Calculated properties

zinc-blende aluminum monophosphide (F-43m)
functional: HSE06
ΔHf: -0.74 eV/atom
measured: formation enthalpy = -39.8 kcal/mol, or -0.863 eV/atom (298 K)

Cs2ZnGe3Te8 (P212121), on the r2SCAN+rVV10 structure
functional: G₀W₀@r2SCAN
calculated direct gap Eg^dir: 1.40 eV
measured: band gap = 1.07 eV (orthorhombic)

Ta4AlC3 (P63/mmc)
functional: rVV10
ΔHf: -0.50 eV/atom

monoclinic tetraboron carbide (Cm)
functional: PBE+D3
ion-clamped dielectric constant: 7.03

perovskite potassium zinc trifluoride (Pm-3m)
functional: B3LYP
calculated Eg: 6.37 eV

rock-salt BaSe (Fm-3m)
functional: r2SCAN+rVV10
remark: of the electrons alone, at long wavelengths
RI: 2.20
optical anisotropy Δn: 0.000
measured: refractive index = 2.268 (B1, at 589 nm)

Dy4GaSbS9 (Aea2)
functional: B3LYP
atomic volume: 23.2 Å3/atom
measured: volume = 21.73 Å³/atom (293 K, diffraction)

1T-titanium disulphide
functional: RPBE
remark: it relaxed far from the starting structure
ΔHf: -1.25 eV/atom
measured: formation enthalpy = -407.1 kJ/mol (298 K)